Computed values

We ran DFT (r2SCAN) on Ag6Pb6Au2BiSb (No. 38) and found that its average volume per atom is 25.4 Å^3/atom.
We ran DFT (PBEsol) on SiO2 (I41/amd) and found that its average volume per atom is 8.7 Å^3/atom. Experiment gives SiO2 (P3221) a volume of 12.57 Å³/atom (diffraction).